With DFT (PBEsol), we obtain for titanium orthosilicate (TiSiO4) [C2, No. 5] (+4.5% axial strain in the [001] direction) a calculated E_g (direct) of 3.556 eV.
Calculations on ε-iron monosilicide (at a pressure of 4 GPa) with DFT-LDA (remark: doubtful: the gap is so narrow that the bands may be crossed or inverted) yield a calculated E_g (direct) of 0.139 eV. In experiments on FeSi (P213) at ambient pressure, the smallest direct gap is 0.08 eV (single crystal, 4.2 K, infrared reflectivity and THz spectroscopy).